Calculations on Al$_3$W (#139) with r2SCAN yield a crystal density of 7.37 g/cm³, a signed distance to the hull of all other phases (positive above) of 77 meV atom⁻¹, a cohesive energy (E$_{coh}$) of 4.81 eV/atom and a density of states at the Fermi energy of 0.60 per eV per atom.

Calculations on MgLiPS$_4$ (#82) with r2SCAN yield a crystal density of 1.98 g/cm³, a signed distance to the hull of all other phases (positive above) of 18 meV atom⁻¹ and a cohesive energy (E$_{coh}$) of 3.63 eV/atom.

Calculations on LiAlS2 (P2/m) with r2SCAN yield a crystal density of 2.14 g/cm³.

With r²SCAN, averaged at 300 K, we obtain for Ba2GaTaO6 (Fm-3m) an average hole effective mass of 2.03 mₑ.

With r2SCAN, we obtain for Zr$_3$BeN$_4$ (#160) (wavelength: 633, thickness: 10) a minimum ħω_p over polarizations of 0.53 eV, a spectral width of the transparent region above the lowest plasmon frequency of 0.29 eV, a R at 633 nm of 65 %, a −ε$_1$/ε$_2$ at 633 nm of 0.59, a CIELAB lightness of 82 and a color coordinate a* of -4.

With r2SCAN, we obtain for CdAu$_3$ (#139) a volume per atom of 18 Å3/atom. In experiments on CdAu3 (P4/mmm), the volume is 17.46 Å³/atom (diffraction).

With r2SCAN, we obtain for Pd$_2$LuLi (#225) a crystal density of 9.57 g/cm³, a signed distance to the hull of all other phases (positive above) of 28 meV atom⁻¹, a cohesive energy (E$_{coh}$) of 4.24 eV/atom and a density of states at the Fermi energy of 0.37 per eV per atom.

Calculations on Ce2ThO6 (Immm) with r2SCAN yield a formation energy of -3.9 eV/atom.

Calculations on Nb$_2$O$_4$IBr (#6) with r²SCAN+rVV10 yield a volume per atom of 18 Å3/atom.

Calculations on Zn$_2$Au (#227) with r2SCAN yield a volume per atom of 15 Å3/atom.

Calculations on ZrNa$_2$F$_6$ (#162) with r2SCAN yield a formation energy of -3.6 eV/atom.

Calculations on ilmenite-type LiAsO$_3$ (#148) with HSE06 yield a calculated minimum direct band gap of 6.23 eV, a crystal density of 4.53 g/cm³ and a signed distance to the hull of all other phases (positive above) of -23 meV atom⁻¹. In experiments on LiAsO3 (C2/c), the density is 3.66 g/cm³ (single crystal, pycnometry).

Calculations on MgCl$_2$O$_4$ (#5) with HSE06, on the structure from r²SCAN, of the electrons alone, at long wavelengths yield an optical birefringence from the HSE06 hybrid functional of 0.168 and a refractive index n (HSE06) of 1.593.

With vdW-DF3-opt2, we obtain for SnBi$_2$I$_2$ (#166) a formation energy of -0.3 eV/atom.

Calculations on SnPtCa (#216) with r²SCAN, for the best-conducting or the mean polarisation yield a lowest plasmon energy (best-conducting or mean polarization) of 6.23 eV.

With r2SCAN, we obtain for Au$_4$Li (#87) a net spin moment of 0.0 μB/atom.

Calculations on PdLi$_3$H$_3$ (#123) with r2SCAN yield a crystal density of 3.34 g/cm³, a signed distance to the hull of all other phases (positive above) of 28 meV atom⁻¹, a cohesive energy (E$_{coh}$) of 2.70 eV/atom and a density of states at the Fermi energy of 0.09 per eV per atom.

Calculations on WZnN$_2$ (#194) with HSE06 yield a net spin moment of 0.0 μB/atom.

With r²SCAN+rVV10, we obtain for ZnKP (#194) a crystal density of 3.16 g/cm³, a signed distance to the hull of all other phases (positive above) of -103 meV atom⁻¹ and a cohesive energy (E$_{coh}$) of 2.64 eV/atom.

Calculations on LaTe (#225) with PET-OMat, Reuss's bound at 300 K, on a structure that the potential relaxed and DFT didn't yield a K$_R$ (300 K, MLIP) of 50.9 GPa. In the lab, it shows a bulk modulus of 60.6 GPa.

With r2SCAN, we obtain for ZrPoO$_4$ (#15) a formation energy of -2.4 eV/atom.

With r2SCAN, we obtain for N-phase NbNaO$_3$ an ε$_∞$ of 4.78, a lowest optical phonon frequency of 101 cm^-1, a maximum zone-center phonon frequency with LO-TO splitting of 916 cm^-1 and a frequency ω for in-phase motion of sodium and its periodic copies of 188 cm^-1.

Calculations on zincblende AlSb with r²SCAN+rVV10 yield a calculated E$_P$ at the smallest direct gap of 17.72 eV.

With r2SCAN, we obtain for Pd5InSi (P4/mmm) a crystal density of 10.23 g/cm³, a cohesive energy (E$_{coh}$) of 4.55 eV/atom and a density of states at the Fermi energy of 0.269 per eV per atom.